Computed values

crystal & symmetry & case & method & remark & result & measured \\
\hline
Ta₂MoS₄Se₂ & #187 & - & rev-vdW-DF2 & - & density of states N(E) averaged over approximately E_F ± 0.2 eV 0.606 states/eV per atom & - \\
W₄Cr₉ & #166 & (0001)-plane biaxial strain: -2.4% & DFT (r2SCAN) & - & density of states N(E) averaged over approximately E_F ± 0.4 eV 1.002 states/eV per atom; average in-plane stress (tensile positive) -14.03 GPa & - \\
6H-zinc sulphide & - & ε_[112̄0] = -3%, uniaxial & SevenNet-l3i5 (machine-learned potential) & - & E_strained − E_unstrained 4.792 meV atom⁻¹; σ_uniaxial (tensile > 0) -2.529 GPa & - \\
La₃RuGa & #69 & [001], [100] shear strain component = +3% & DFT (r2SCAN) & - & mean nearest-neighbor separation 2.892 Å; d_min(Ru–first shell) 2.969 Å; largest Ru–ligand distance in the first coordination shell 3.378 Å & - \\
Y₄Ga₅Ge & #12 & - & PET-MAD-S 1.6 (machine-learned potential) & - & isotropic shear modulus μ (Hill approximation) 37.92 GPa; polycrystalline Young's modulus (Hill) 95.66 GPa; ν (Hill average) 0.261; speed of sound (longitudinal, polycrystalline) 4.422 km/s; transverse acoustic velocity v_T in polycrystalline form 2.514 km/s; Debye characteristic temperature from elastic data 299.2 K & - \\
Sn₃Zn₃Se₅Te & #156 & - & DFT-PBEsol & - & average volume per atom 29 Å³/atom & - \\
C₁₈H₁₆Se₂ & #14 & - & HSE06+D3(BJ) & doubtful: it includes the strain energy of another functional's geometry & enthalpy of formation 0.0 eV/atom & - \\
Hf5Ru3 & P4/mmm & - & DFT-PBEsol & - & frequency of the lowest Γ-point optical mode (negative values denote imaginary frequencies) 52.09 cm-1 & - \\
TaFe3 & Fm-3m & - & DFT (r2SCAN) & - & bulk modulus 179 GPa & - \\
palladosilicide (palladium silicide) & - & (101̄0)-plane biaxial strain: +1% & DFT (r2SCAN) & - & density of states N(E) averaged over approximately E_F ± 0.2 eV 0.206 states/eV per atom; E_strained − E_unstrained 1.166 meV atom⁻¹; average in-plane stress (tensile positive) 1.329 GPa & - \\
BaLuP₂O₈ & #164 & pressurized to 8 GPa & DFT (r2SCAN) & - & lattice parameter a 5.231 Å; unit cell dimension c 7.219 Å; calculated density 4.875 g/cm³; mean nearest-neighbor separation 1.672 Å; d_min(O–first shell) 1.521 Å; largest O–ligand distance in the first coordination shell 1.523 Å & - \\
C₆H₅NO₃ & #11 & pressurized to 1 GPa & r²SCAN+D3(BJ) & - & hole conductivity effective mass (directional harmonic mean) 2.195 mₑ & - \\
Mn₂Ni₄PtPd & #47 & - & HISS & - & magnetization M 1.6 μ_B/atom & - \\
CoIn₃Ni₄ & #123 & - & DFT-PBEsol & - & average volume per atom 14 Å³/atom & - \\
CrNiGe & #194 & - & PBEsol+DMFT & not the ground state & maximum long-time d-shell magnetic moment in the paramagnetic phase 2.342 μ_B; maximum short-time (τ = 0) d-shell moment 2.929 μ_B & - \\
iron monoaluminide & #221 & [001], [110] shear strain component = +1.5% & DFT-PBEsol & - & computed band gap 0.0 eV & unstrained FeAl (Pm-3m): band gap = 0 eV (metallic, no gap) \\